With PET-OMat-S (machine-learned potential), we obtain for Co2CuSi2 (R3m) a B$_{0}$ of 174 GPa.

With SevenNet-l3i5 (machine-learned potential), we obtain for Hf$_{4}$Fe$_{3}$Rh (Pmmm, no. 47) a B$_{0}$ of 178 GPa.

With r²SCAN, we obtain for CuAg$_{2}$Sn$_{4}$ (C2/m, no. 12) a B$_{0}$ of 68 GPa.

Calculations on Mn$_{5}$P$_{3}$ (I4/mcm, no. 140) with MACE-MPA-0 (machine-learned potential) yield a B$_{0}$ of 131 GPa.

Calculations on TaNbAs$_{2}$ (Cm, no. 8) with PET-OMAD-S (machine-learned potential) yield a B$_{0}$ of 156 GPa.

Calculations on Ta$_{4}$B$_{3}$P (R$\bar{3}$m, no. 166) with PET-MAD-S 1.6 (machine-learned potential) yield a B$_{0}$ of 219 GPa.

With SevenNet-0 (machine-learned potential), we obtain for NaScRuH$_{6}$ (F$\bar{4}$3m, no. 216) a B$_{0}$ of 71 GPa.

With GGA-PBEsol, we obtain for Y$_{3}$PtAg$_{2}$ (P4/mmm, no. 123) a B$_{0}$ of 87 GPa.

Calculations on ZrPd$_{5}$Zn (P4/mmm, no. 123) with SG4 yield a B$_{0}$ of 161 GPa.

With MACE-MPA-0 (machine-learned potential), we obtain for MgNiN (P4/mmm, no. 123) a B$_{0}$ of 120 GPa.

With MACE-MPA-0 (machine-learned potential), we obtain for V4Mo3 (R-3m) a B$_{0}$ of 256 GPa.

Calculations on ScRhSnAl$_{4}$ (P4/mmm, no. 123) with GGA-PBEsol yield a B$_{0}$ of 103 GPa.

Calculations on V$_{3}$W$_{2}$Al (P4/mmm, no. 123) with r²SCAN yield a B$_{0}$ of 211 GPa.

Calculations on SnGeSb (P-3m1) with PET-MAD-S 1.6 (machine-learned potential) yield a B$_{0}$ of 19 GPa.

With PET-OMat-S (machine-learned potential), we obtain for Ca$_{2}$GeSb$_{2}$ (Cmc2$_{1}$, no. 36) a B$_{0}$ of 37 GPa.

With PET-OMat-S (machine-learned potential), we obtain for InFeGaF6 (C2) a B$_{0}$ of 34 GPa.

With PET-OMat-S (machine-learned potential), we obtain for CaMg2AsSb (P3m1) a B$_{0}$ of 43 GPa.

With r²SCAN, we obtain for HfAgZn$_{2}$ (Fm$\bar{3}$m, no. 225) a B$_{0}$ of 118 GPa.

With GGA-PBEsol, we obtain for NbC (Immm, no. 71) (using the NbB cell parameters) a B$_{0}$ of 290 GPa. Experimentally, unstrained NbC (Fm-3m) has a bulk modulus of 300 GPa (room-temperature experiment of Brown et al. 1966).

With MACE-MPA-0 (machine-learned potential), we obtain for Ti$_{3}$Sn (Pm$\bar{3}$m, no. 221) a B$_{0}$ of 114 GPa.

Calculations on CaAl2Bi2 (P63/mmc) (on the lattice of CaIn2Bi2) with GGA-PBEsol yield a B$_{0}$ of 24 GPa.

Calculations on Sr$_{2}$LuInTe$_{4}$ (P2/m, no. 10) with PBEsol+D3 yield a B$_{0}$ of 42 GPa.

Calculations on W$_{3}$Ge$_{4}$ (I4/mmm, no. 139) with GGA-PBEsol yield a B$_{0}$ of 209 GPa.

Calculations on CuGa$_{2}$PS$_{2}$ (I$\bar{4}$m2, no. 119) with GGA-PBEsol yield a B$_{0}$ of 86 GPa.